DFT (PBEsol) run on ordered Sc0.5In0.25Al0.25N (P4/mmm), neutral Va_{In} center, 32-atom simulation cell (remark: doubtful) finished: net spin magnetisation per cell = 0.328 μ_B, highest spin magnetic moment among all atomic sites = 0.046 μ_B
DFT-LDA run on tin zirconium oxide (SnZrO3) (P4mm) finished: atomic volume = 13.9 Å³ per atom
SevenNet-l3i5 (machine-learned potential) run on Rh-Cu-Al compound Rh5CuAl4 (P4/mmm) finished: Hill shear modulus = 59.33 GPa, VRH-averaged elastic modulus E = 161.9 GPa, elastic stiffness coefficient c11 = 249.8 GPa, elastic stiffness coefficient c12 = 174.9 GPa, elastic stiffness coefficient c13 = 177.0 GPa, elastic stiffness coefficient c33 = 237.4 GPa
MACE-MPA-0 (machine-learned potential) run on calcium silver germanide (CaAgGe2) (Pnma), (110) facet, film thickness 9.2 Å finished: γ_surf = 0.72 J/m2
HISS run on Ti-Ni compound Ti5Ni3 (P4/mmm), Sc_{Ti} center (14-fold site), 1-in-20 replacement finished: average DOS within approximately ±0.4 eV of the Fermi level = 0.561 states/eV per atom
DFT (PBEsol) run on TiCoSi4 (R-3m), Ni substituting for Si (6-fold site), 1 in 16 finished: average DOS within approximately ±0.4 eV of the Fermi level = 0.449 states/eV per atom
r2SCAN meta-GGA run on Co-Al compound CoAl11 (P-3m1) finished: average DOS within approximately ±0.4 eV of the Fermi level = 0.419 states/eV per atom, spin polarization near EF = -12.87 %, highest spin magnetic moment among all atomic sites = 1.067 μ_B
r2SCAN meta-GGA run on YNbO4 (yttrium niobate) (P2/c) finished: atomic volume = 12.2 Å³ per atom [experiment: YNbO4 (C2/c): volume = 12.22 Å³/atom (diffraction)]